- α-alumina(0001) surface (space group R-3c), film thickness 6.5 Å: HSE06@PBE ionization potential 8.40 eV
- Ga2Al2P3As (space group R3m), (11-20) surface, 7.9 Å film: DFT (LDA) ionization potential 5.58 eV
- rhombohedral SbVC2 (space group R3m), free-standing 2D crystal, thickness of 3 layers: DFT (LDA) (remark: doubtful) ionization potential 5.90 eV
- hexagonal CaCuP(11-20) surface (space group P6_3/mmc), film thickness 6.0 Å: DFT-r2SCAN ionization potential 4.20 eV
- monoclinic AuAlC2N4(010) surface (space group C2/m), film thickness 7.9 Å: DFT-PBE ionization potential 5.66 eV
- Ag2IBr (space group P4/nmm), (100) surface, 8.6 Å film: PBEsol+D3(BJ) ionization potential 5.74 eV
- zinc tin antimonide, slab model of the (110) surface, t ≈ 9 Å, outermost Sb atoms replaced with As: PBE+D3 ionization potential 4.72 eV
- rutile hafnium oxide(001) surface, film thickness 9.7 Å: HSE06@PBE ionization potential 7.27 eV
- monoclinic yttrium hafnate(010) surface (space group C2/m), film thickness 14.1 Å: HSE03 ionization potential 6.50 eV
- trigonal zinc silicon nitride(11-20) surface (space group P3m1), film thickness 4.6 Å: r²SCAN+D3(BJ) ionization potential 5.68 eV
- SnCrTe3, free-standing 2D crystal: revTPSS ionization potential 4.79 eV
- rhombohedral BAlAsBi(11-20) surface (space group R3m), film thickness 3.9 Å: HSE06@PBE ionization potential 5.26 eV
- trigonal Ge3Si(11-20) surface (space group P3m1), 12.0 Å film with H-terminated surfaces: optB86b-vdW ionization potential 4.56 eV
- 2H-germanium(11-20) surface, 10.0 Å film with H-terminated surfaces: DFT-PBE ionization potential 4.41 eV
- w-BN (space group P63mc), (11-20) surface, 7.6 Å film: DFT-PBEsol ionization potential 6.69 eV
- MoW2Te6, free-standing 2D crystal: LAK ionization potential 4.70 eV
- wurtzite cadmium sulfide(10-10) surface, film thickness 10.9 Å: DFT-PBE ionization potential 5.94 eV [expt.: CdS (P63mc): ionisation energy 7.26 eV (photoemission)]
- indium nitride(10-10) surface, film thickness 6.1 Å: DFT-HSE06 ionization potential 5.61 eV
- BiYO2Te (space group I4mm), (100) surface, 7.8 Å film: rev-vdW-DF2 ionization potential 4.08 eV
- SnHfO4 (space group I41md), (110) surface, 7.3 Å film: PBE0@PBE ionization potential 9.34 eV
- monoclinic WMoS4 (space group C2/m), free-standing 2D crystal, thickness of 2 layers: DFT-HSE06 ionization potential 5.78 eV
- orthorhombic Cd2SeS(100) surface (space group Pmn2_1), film thickness 4.3 Å: DFT-PBE ionization potential 5.89 eV
- rhombohedral SnGe4STe4(11-20) surface (space group R3m), film thickness 6.3 Å: DFT-PBE ionization potential 4.92 eV
- zinc-blende SiGe(110) surface (space group F-43m), 3.9 Å film with H-terminated surfaces: WC ionization potential 4.91 eV